Simulation summary

Bi3IrSi4Te12 (space group R3); r2SCAN+rVV10; volume 31.7 Å³/atom
orthorhombic W₂Co₅Ni (space group Amm2, #38); DFT-r2SCAN; volume 11.5 Å³/atom
SrRu4O12 (space group P2/m); DFT-r2SCAN; volume 14.5 Å³/atom
orthorhombic Be(HCO₃)₂ (space group C222₁, #20); r2SCAN+rVV10; volume 9.6 Å³/atom
triclinic Lu₆Pt₁₄Cu₇Be (space group P-1, #2); DFT-r2SCAN; volume 15.6 Å³/atom
tetragonal Ba₂ZnO₂Te (space group P4/mbm, #127); DFT-r2SCAN; volume 23.1 Å³/atom
Ca3MnN3 (space group Cmcm); DFT-r2SCAN; volume 15.2 Å³/atom
Ni3Ta7O20 (space group P2/c); DFT-r2SCAN; volume 11.4 Å³/atom
orthorhombic Ba₄La₁₂Ni₁₆Sn₂₉Sb₃ (space group Cmm2, #35); DFT-r2SCAN; volume 24.2 Å³/atom
Ca3ZnO4 (space group P-1); DFT-r2SCAN; volume 13.3 Å³/atom
cubic TiV₄O₁₂ (space group P2₁3, #198); r2SCAN+U; volume 15.7 Å³/atom
trigonal ScHf₂N (space group P-3m1, #164); DFT-r2SCAN; volume 17.0 Å³/atom
Y2NiRhAs2 (space group Pmmn); DFT-r2SCAN; volume 19.0 Å³/atom
cubic TlInCl₂ (space group P2₁3, #198); r2SCAN+rVV10; volume 27.4 Å³/atom
rhombohedral Li₄Bi₃SbSe₈ (space group R-3m, #166); DFT-r2SCAN; volume 24.1 Å³/atom
hexagonal CaTi₂MoN₄ (space group P6₃/mmc, #194); DFT-r2SCAN; volume 10.5 Å³/atom
trigonal Ta₁₅CuC₈ (space group P3m1, #156), spin-paired calculation; DFT-r2SCAN; volume 13.7 Å³/atom
hexagonal NaSrSb (space group P-62m, #189); DFT-r2SCAN; volume 31.9 Å³/atom
tetragonal V₂RuHg (space group P4/nmm, #129); DFT-r2SCAN; volume 15.7 Å³/atom
BiMg2ScMo6O24 (space group P21); DFT-r2SCAN; volume 17.1 Å³/atom
tetragonal Cd₂Nb₂O₇ (space group I-42d, #122); DFT-r2SCAN; volume 12.8 Å³/atom; vs experimental value: Cd2Nb2O7 (Fd-3m): volume 12.67 Å³/atom (diffraction)
NiSiF6 (space group R-3); r2SCAN+U; volume 10.8 Å³/atom
tetragonal Mn₄Al₄Ge (space group P4/nmm, #129); DFT-r2SCAN; volume 14.4 Å³/atom
orthorhombic Ni₂BeB₃ (space group Cmcm, #63); DFT-r2SCAN; volume 7.7 Å³/atom
full-Heusler Pd₂HfSn; DFT-r2SCAN; volume 17.6 Å³/atom
triclinic As₂₃Se₂S₂₄Br₂₃ (space group P1, #1), spin-paired calculation; HSE06+D3; volume 24.3 Å³/atom
α-SnO (space group P4/nmm); DFT-r2SCAN; volume 17.9 Å³/atom; vs experimental value: volume 17.48 Å³/atom (diffraction)
ScCrO3 (space group R-3); DFT-HSE06; volume 10.6 Å³/atom
rhombohedral Zr₁₅WO₉N₁₆ (space group R3, #146); DFT-PBEsol; volume 12.5 Å³/atom
Cu2CdGeO4 (space group I-42m); r2SCAN+rVV10; volume 12.5 Å³/atom
SrSc3HfInCON (space group Cmcm); DFT-r2SCAN; volume 17.6 Å³/atom
monoclinic Al₂Te₅ (space group C2/c, #15); r2SCAN+rVV10; volume 34.1 Å³/atom